{"formula": "wurtzite InAs", "sg": "P63mc, hexagonal", "experiment": "InAs (P63mc): highest zone-centre phonon = 217.2 cm⁻¹ (nanostructure, 78 K, Raman scattering)", "xc": "AM05", "remark": "without LO-TO splitting", "maximum zone-center phonon frequency (no LO-TO splitting) [1/cm]": 215}
{"formula": "NaCaIn3P4", "sg": "P-43m, cubic", "case": "in the unit cell of NaSrIn3P4", "xc": "MACE-MPA-0+D3(BJ) (machine-learned potential)", "remark": "without LO-TO splitting", "maximum zone-center phonon frequency (no LO-TO splitting) [1/cm]": 335}
{"formula": "ordered Sb0.5P0.5As2Ga2", "sg": "Cm, monoclinic", "xc": "SevenNet-l3i5+D3(BJ) (machine-learned potential)", "remark": "without LO-TO splitting", "maximum zone-center phonon frequency (no LO-TO splitting) [1/cm]": 355}
{"formula": "KCdSb", "sg": "P4/nmm, tetragonal", "case": "+3% (001) biaxial strain, out-of-plane dimension fixed", "xc": "PET-OMat-S (machine-learned potential)", "remark": "without LO-TO splitting", "maximum zone-center phonon frequency (no LO-TO splitting) [1/cm]": 125}
{"formula": "CrB-type YSi", "sg": "Cmcm", "xc": "PET-OMat-S (machine-learned potential)", "remark": "without LO-TO splitting", "maximum zone-center phonon frequency (no LO-TO splitting) [1/cm]": 334}
{"formula": "B2 ZrRu", "case": "(001)-plane biaxial strain: +1.2%", "xc": "LDA", "remark": "without LO-TO splitting", "maximum zone-center phonon frequency (no LO-TO splitting) [1/cm]": 187}
{"formula": "VF2", "sg": "P42/mnm, tetragonal", "xc": "PBE", "remark": "without LO-TO splitting", "maximum zone-center phonon frequency (no LO-TO splitting) [1/cm]": 455}
{"formula": "CuPt-ordered InGaAs2", "sg": "R3m", "case": "+1.6% biaxial strain in the (0001) plane", "xc": "PET-OMat-S (machine-learned potential)", "remark": "without LO-TO splitting", "maximum zone-center phonon frequency (no LO-TO splitting) [1/cm]": 229}
{"formula": "CaPbNb2O6", "sg": "P4/mmm, tetragonal", "xc": "MACE-MPA-0 (machine-learned potential)", "remark": "without LO-TO splitting", "maximum zone-center phonon frequency (no LO-TO splitting) [1/cm]": 604}
{"formula": "ZrRuN2", "sg": "R-3m", "case": "+2% biaxial strain in the (0001) plane", "xc": "PET-OMAD-S+D3(BJ) (machine-learned potential)", "remark": "without LO-TO splitting", "maximum zone-center phonon frequency (no LO-TO splitting) [1/cm]": 589}
{"formula": "MgPbS2", "sg": "Pmmn, orthorhombic", "case": "under uniaxial strain of -1% in the [100] direction", "xc": "PBEsol", "remark": "without LO-TO splitting", "maximum zone-center phonon frequency (no LO-TO splitting) [1/cm]": 276}
{"formula": "Ag4In", "sg": "P-6m2", "xc": "PBEsol", "remark": "without LO-TO splitting", "maximum zone-center phonon frequency (no LO-TO splitting) [1/cm]": 179}
{"formula": "Ga2TeSe", "sg": "R3m", "case": "-2.4% biaxial strain in the (0001) plane", "xc": "rev-vdW-DF2", "remark": "without LO-TO splitting", "maximum zone-center phonon frequency (no LO-TO splitting) [1/cm]": 291}
{"formula": "Ba2ZrSnO6", "sg": "P4/mmm, tetragonal", "xc": "SevenNet-0 (machine-learned potential)", "remark": "without LO-TO splitting", "maximum zone-center phonon frequency (no LO-TO splitting) [1/cm]": 669}
{"formula": "2H-PbI2", "case": "(0001)-plane biaxial strain: -2.25%", "experiment": "PbI2 (layered hexagonal, P-3m1): highest zone-centre phonon = 94.1 cm⁻¹ (film, 300 K, Raman)", "xc": "PBE+D3(BJ)", "remark": "without LO-TO splitting", "maximum zone-center phonon frequency (no LO-TO splitting) [1/cm]": 118}
{"formula": "wurtzite Si0.5Ge0.5", "case": "under uniaxial strain of +2% in the [1-100] direction", "experiment": "Si0.5Ge0.5 (diamond-type random alloy, Fd-3m): highest zone-centre phonon = 490 cm⁻¹ (film, 300 K, Raman scattering)", "xc": "PBE", "remark": "without LO-TO splitting", "maximum zone-center phonon frequency (no LO-TO splitting) [1/cm]": 393}
{"formula": "WMoS2Se2", "case": "sheet, +0.8% uniaxial strain along a shortest lattice vector", "xc": "PET-MAD-S 1.6+D3(BJ) (machine-learned potential)", "remark": "without LO-TO splitting", "maximum zone-center phonon frequency (no LO-TO splitting) [1/cm]": 397}
{"formula": "Ruddlesden-Popper Ba2SnO4", "sg": "I4/mmm, tetragonal", "case": "(001)-plane biaxial strain: +3%", "xc": "RPBE", "remark": "without LO-TO splitting", "maximum zone-center phonon frequency (no LO-TO splitting) [1/cm]": 510}
{"formula": "Y3Sc2InN6", "sg": "P3m1", "xc": "PET-OMAD-S (machine-learned potential)", "remark": "without LO-TO splitting", "maximum zone-center phonon frequency (no LO-TO splitting) [1/cm]": 596}
{"formula": "Ga2InBAs4", "sg": "Pm", "xc": "PET-OMAD-S (machine-learned potential)", "remark": "without LO-TO splitting", "maximum zone-center phonon frequency (no LO-TO splitting) [1/cm]": 580}
{"formula": "Ba4MoWCr2O12", "sg": "I4/mmm", "xc": "MACE-MPA-0 (machine-learned potential)", "remark": "not the ground state; without LO-TO splitting", "maximum zone-center phonon frequency (no LO-TO splitting) [1/cm]": 810}
{"formula": "CeOTe", "sg": "F-43m, cubic", "xc": "SevenNet-0 (machine-learned potential)", "remark": "without LO-TO splitting", "maximum zone-center phonon frequency (no LO-TO splitting) [1/cm]": 194}
{"formula": "K2AgTlF6", "sg": "Fm-3m, cubic", "xc": "PBEsol", "remark": "without LO-TO splitting", "maximum zone-center phonon frequency (no LO-TO splitting) [1/cm]": 413}
{"formula": "PbSnBr6", "sg": "R3", "xc": "PBE+D3", "remark": "without LO-TO splitting", "maximum zone-center phonon frequency (no LO-TO splitting) [1/cm]": 187}
{"formula": "In2BP3", "sg": "P3m1, trigonal", "xc": "MACE-MPA-0 (machine-learned potential)", "remark": "without LO-TO splitting", "maximum zone-center phonon frequency (no LO-TO splitting) [1/cm]": 598}
{"formula": "Pd2Pb3", "sg": "P-3m1, trigonal", "xc": "PBEsol", "remark": "without LO-TO splitting", "maximum zone-center phonon frequency (no LO-TO splitting) [1/cm]": 121}
{"formula": "GeSi5", "sg": "Imm2, orthorhombic", "case": "pressure: 6 GPa", "xc": "PET-OMat-S (machine-learned potential)", "remark": "without LO-TO splitting", "maximum zone-center phonon frequency (no LO-TO splitting) [1/cm]": 530}
{"formula": "Cu2P2Se7", "sg": "C2/m, monoclinic", "xc": "MACE-MPA-0 (machine-learned potential)", "remark": "without LO-TO splitting", "maximum zone-center phonon frequency (no LO-TO splitting) [1/cm]": 283}
{"formula": "Pb4SSe3", "sg": "P4/mmm", "xc": "PBEsol", "remark": "without LO-TO splitting", "maximum zone-center phonon frequency (no LO-TO splitting) [1/cm]": 173}
{"formula": "PtAl2", "sg": "P4/mmm, tetragonal", "xc": "PBEsol", "remark": "without LO-TO splitting", "maximum zone-center phonon frequency (no LO-TO splitting) [1/cm]": 339}
{"formula": "In2GaP3", "sg": "Imm2, orthorhombic", "case": "+1.6% strain along [010], no Poisson relaxation", "xc": "PBEsol", "remark": "without LO-TO splitting", "maximum zone-center phonon frequency (no LO-TO splitting) [1/cm]": 350}
{"formula": "Cu2ScAlO4", "sg": "P-3m1, trigonal", "xc": "SevenNet-l3i5+D3(BJ) (machine-learned potential)", "remark": "without LO-TO splitting", "maximum zone-center phonon frequency (no LO-TO splitting) [1/cm]": 769}